Simulation summary

At the r²SCAN level, LiRhSe2 (space group R-3m, rhombohedral) (remark: doubtful) shows a CBM effective mass of 0.64 m₀. According to GGA-PBEsol, BAl3N2As2 (space group Cm, monoclinic) has an electronic density of states near the Fermi level (within about 0.2 eV) of 0.057 states/eV per atom, an isotropic shear modulus μ (Hill approximation) of 63.11 GPa, a Hill Young's modulus EH of 161.6 GPa, a ν (Hill average) of 0.280, a vL (polycrystal) of 7.166 km s⁻¹ and an isotropic aggregate VS of 3.960 km s⁻¹. According to r²SCAN, Mg2CdNi3Zn2 (space group Immm, orthorhombic) has an electronic density of states near the Fermi level (within about 0.2 eV) of 0.312 states/eV per atom. According to GGA-PBEsol, TiAu2Al (space group Fm-3m) has a ν (Hill average) of 0.410. At the r²SCAN level, CdYSn2 (space group P4/mmm) shows a V/N of 24.8 Å³/atom. According to r2SCAN+SOC, SnCSi (space group Imm2, orthorhombic) has a V/N of 17.1 Å³/atom. According to GGA-PBEsol, VTiSiC3 (space group P3m1, trigonal) ([11-20]–[1-100] shear strain: +2.4%) has a min. optical phonon freq. at Γ (imag. as negative) of 96.30 cm^-1. According to LDA (VWN), Y3Co2Ga (space group P4/mmm, tetragonal) ((001) biaxial strain, ε = -0.75%) (remark: doubtful) has a net magnetization of 0.12 μB per atom. At the LDA level, Sr3Se2Te (space group P-3m1, trigonal) shows an elastic stiffness c13 of 33.15 GPa, an elastic stiffness c33 of 72.13 GPa, an elastic stiffness c44 of 38.89 GPa, a ν (Hill average) of 0.244, a vL (polycrystal) of 4.122 km s⁻¹ and an isotropic aggregate VS of 2.397 km s⁻¹. According to GGA-PBEsol, CsH2SI (space group Pmma, orthorhombic) has an isotropic shear modulus μ (Hill approximation) of 3.09 GPa, a Hill Young's modulus EH of 7.96 GPa, a ν (Hill average) of 0.287, a vL (polycrystal) of 1.863 km s⁻¹ and an isotropic aggregate VS of 1.019 km s⁻¹. According to GGA-PBEsol, iron monoaluminide (space group Imma, orthorhombic) (at 2 gigapascals) has a net magnetization of 0.79 μB per atom. At the PET-MAD-S 1.6 (machine-learned potential) level, lithium hexafluorotitanate (space group P-31m, trigonal) shows a V/N of 10.0 Å³/atom. As measured, Li2TiF6 (P42/mnm) has a volume of 10.64 Å³/atom (diffraction). According to r²SCAN, anatase (titanium dioxide) ([001]–[100] shear strain: +4.5%) (remark: without LO-TO splitting) has a maximum zone-center phonon frequency (no LO-TO splitting) of 635 cm^-1. Experiment gives unstrained TiO2 (anatase, I41/amd) a highest zone-centre phonon of 639 cm⁻¹ (powder, Raman). According to r²SCAN, ZrMoSi2 (space group Pmc2_1, orthorhombic) has a ρ of 6.396 g/cm^3, a mean nearest-neighbour distance of 2.495 angstrom, a cell length a of 3.717 angstrom, a unit-cell edge length b of 5.076 angstrom, a cell parameter along the c axis of 6.697 angstrom and an average Mo-site bond length (7 nearest neighbors) of 2.681 angstrom. At the r²SCAN level, K2PdH6 (space group Fm-3m, cubic) (cell parameters taken from Rb2PdH6) (remark: without LO-TO splitting) shows a maximum zone-center phonon frequency (no LO-TO splitting) of 1951 cm^-1. According to GGA-PBEsol, Ga3AlN4 (space group I-42m) (-1.5% uniaxial strain along [001]) has a min. optical phonon freq. at Γ (imag. as negative) of 203.7 cm^-1.